Computed values

CdSnSb2 (space group R3m), (0001)-plane biaxial strain: -4.5% by PBE => mean atomic volume 34.9 A^3/atom
InGaS2, freestanding sheet by LDA (remark: doubtful) => m_h* (harmonic average over directions) 4.140 m_e
In4SnSiO10 (space group Amm2) by PBEsol => ΔE_f -1.77 eV per atom
InBSb2 (space group Cm) by MACE-MPA-0 (machine-learned potential) => ΔE_f 0.47 eV per atom
Bi2Sb2SeS3Te2, freestanding sheet by revPBE (remark: doubtful) => conduction band minimum below the vacuum level 4.67 eV
Gd6Ni16Ge7 (space group Fm-3m) by PBE+U => ΔE_f -0.52 eV per atom
LaNi2Ge2 (space group I4/mmm), under 8 GPa pressure by AM05 => calculated VBM–CBM gap 0.00 eV [experimental value: LaNi2Ge2 (I4/mmm) at ambient pressure: band gap = 0 eV (a metal, no gap)]
MgO2 (space group R-3m) by mBJ => calculated VBM–CBM gap 4.81 eV [experimental value: MgO2 (Pa-3): optical gap = 4.41 eV (nanostructure, UV-Vis absorption)]
LaYCr2O6 (space group R3), under 5 GPa pressure by r²SCAN (remark: doubtful) => CBM effective mass 0.96 m_e
6H-GeC, initial structure: P63mc by PBEsol => total-energy difference E − E_P3m1 -0.44 meV atom⁻¹
ScNi2 (space group Fd-3m), +1% biaxial strain in the (001) plane by PBE => mean atomic volume 13.9 A^3/atom [experimental value: unstrained ScNi2 (Fd-3m): volume = 13.72 Å³/atom (diffraction)]
PbZnO2 (space group P4mm), +1.2% [110] uniaxial strain by LDA (remark: doubtful) => m_h* (harmonic average over directions) 0.838 m_e
HfNbO4 (space group P21/c) by SevenNet-0 (machine-learned potential) => min. optical phonon freq. at Γ (imag. as negative) 34.26 cm⁻¹
AgCrTe2 (space group R3m) by LDA => DOS near E_F (about ±0.2 eV) 0.210 states/eV per atom, average electron speed at the Fermi level 2.635 10⁵ m/s, spin polarization near E_F 62.88 %, largest on-site spin moment 2.827 Bohr magnetons
GeSi3 (space group C2/m) by GFN1-xTB (tight binding) => mean atomic volume 22.5 A^3/atom
Pb6HgZnTe8 (space group P2/m) by HSE06@PBE => calculated lowest direct bandgap 0.888 eV
AuSO3 (space group P21/m) by MACE-MPA-0+D3(BJ) (machine-learned potential) (remark: without LO-TO splitting) => highest phonon wavenumber at q = 0 (without LO–TO splitting) 976 cm⁻¹
Li2Cd2NP (space group R3m) by r2SCAN+rVV10 => calculated VBM–CBM gap 0.00 eV
half-Heusler TaFeSb (space group F-43m) by PBE => m_h* (harmonic average over directions) 0.959 m_e
B3 ZnO, (111)-plane biaxial strain: +1% by RPBE => calculated lowest direct bandgap 0.616 eV [experimental value: unstrained ZnO (zinc blende, F-43m): band gap = 3.27 eV]
C14 TaMn2, (10-10)-plane biaxial strain: -1% by MACE-MPA-0 (machine-learned potential) => mean atomic volume 12.9 A^3/atom [experimental value: unstrained TaMn2 (P63/mmc): volume = 13.26 Å³/atom (diffraction)]
Si2C (space group P3m1) by MACE-MPA-0 (machine-learned potential) => mean atomic volume 12.8 A^3/atom
ErNiAuGa2 (space group P4/nmm) by PBE => ΔE_f -0.58 eV per atom
CoCu3 (space group R-3m), (11-20)-plane biaxial strain: -4.5% by MEAM (force field) => mean atomic volume 11.2 A^3/atom